Simulation summary

[DFT-PBEsol] SrCd2Si2 (I4/mmm), on the lattice of SrCd2Ge2: theoretical electronic band gap = 0.00 eV
[GW (G₀W₀@PBEsol)] Ruddlesden-Popper Sr2TiO4 (I4/mmm), at 8 GPa: theoretical electronic band gap = 4.02 eV [experiment: Sr2TiO4 (I4/mmm) at ambient pressure: band gap = 3.25 eV (powder, photoelectrochemical photocurrent spectrum)]
[DFT (r2SCAN)] YB2 (#191), on the lattice of ScB2: theoretical electronic band gap = 0.00 eV [experiment: unstrained YB2 (phase not stated): band gap = 0 eV (metallic, no gap)]
[DFT (LDA)] Rh2AlZn (#123): theoretical electronic band gap = 0.00 eV